Calculated properties

When ZrGeO4 [I41/amd] is calculated with optPBE-vdW, the V/N is 12.1 Å3/atom. Experimentally, ZrGeO4 (I41/a) has a volume of 10.41 Å³/atom (diffraction).
When AuPt₄ [I4/m] is calculated with DFT-PBEsol, the V/N is 15.4 Å3/atom.